Calculated properties

CaAuIn (space group Pnma, #62), (100) facet, 14.6 Å thick / HSE06 / computed bandgap energy: 0.00 eV
In2GaF6 (space group C2/m, #12) / r2SCAN / computed bandgap energy: 0.00 eV
LaY4P5 (space group Immm) / HSE06 / computed bandgap energy: 0.00 eV
TlPbBr3 (space group Cmcm, #63) / HSE06 / computed bandgap energy: 3.28 eV
In5Al (space group Cmmm, #65), (100) facet, 10.1 Å thick / HSEsol / computed bandgap energy: 0.00 eV
TiTa2Mo3 (space group P4/mmm) / LDA / computed bandgap energy: 0.00 eV
USeO5 (space group P21/m), sheet, 1 layer / r2SCAN+D3(BJ)-ATM / computed bandgap energy: 2.53 eV
Y2IrSi (space group Amm2), (010) surface, 10.3 Å film / TASK / computed bandgap energy: 0.00 eV
half-Heusler TaIrGe, (110) facet, 6.3 Å thick / HSE12s / computed bandgap energy: 0.00 eV; vs lab value: bulk TaIrGe (cubic half-Heusler (LiAlSi-type), F-43m): band gap 1.64 eV (ceramic, 300 K, UV-vis diffuse reflectance)
La2AuSi2 (space group C2/m, #12) / HSE06 / computed bandgap energy: 0.00 eV
Ta3TiC4 (space group R-3m, #166), (11-20) facet, 7.8 Å thick / HSE06 / computed bandgap energy: 0.00 eV
Ca2MgPAs (space group Cmc21, #36) / HSE06 / computed bandgap energy: 2.04 eV